DFT results

* Ni2GeSi (Pmc21): r2SCAN average volume per atom 12.6 Å^3/atom
* NbBiK2O6 (P4/mmm, #123): PBEsol average volume per atom 13.7 Å^3/atom
* ordered In0.25Ga0.75N (Cm, #8): PBE average volume per atom 12.8 Å^3/atom
* ordered AlP0.5As0.5 (R3m, #160): LDA average volume per atom 21.1 Å^3/atom
* A15 Nb3Sb, -1.2% biaxial strain in the (001) plane: CHGNet 0.3.0 (machine-learned potential) average volume per atom 18.7 Å^3/atom [expt.: unstrained Nb3Sb (Pm-3n): volume = 18.24 Å³/atom (diffraction)]
* NiCo2Li3O6 (C2/m, #12): PBEsol average volume per atom 8.0 Å^3/atom
* SnCoAg2 (Pm, #6): PBE average volume per atom 17.4 Å^3/atom
* Co4NiSi10 (C2/m), -0.8% uniaxial strain along [001]: PBE average volume per atom 12.9 Å^3/atom
* R8 Si: LDA average volume per atom 17.4 Å^3/atom [expt.: Si (Fd-3m): volume = 20.02 Å³/atom (298 K, diffraction)]
* WVN2 (Pmm2, #25): PBEsol average volume per atom 9.3 Å^3/atom
* ordered W0.5Mo0.5O3 (P4mm, #99), at 1.5 GPa: LDA average volume per atom 13.5 Å^3/atom
* InNi4Mn2Sb (R-3m, #166): PBE average volume per atom 13.9 Å^3/atom
* MgGaInO4 (R3m, #160), -3% biaxial strain in the (0001) plane: PET-OMat-S (machine-learned potential) average volume per atom 11.7 Å^3/atom
* Ga3AlO6 (Cm), -3% biaxial strain in the (001) plane: LDA average volume per atom 9.6 Å^3/atom
* TaNb (R-3m): PET-OMAD-S (machine-learned potential) average volume per atom 18.2 Å^3/atom
* AlBNSb (P3m1, #156): LDA average volume per atom 16.2 Å^3/atom